How well do first-principles methods describe KCr5S8 (C2/m)?

Volume
- expt.: 18.20 Å³/atom (diffraction)
- calculated, PBE: 18.2 Å³/atom
- calculated, r²SCAN: 18.55 Å³/atom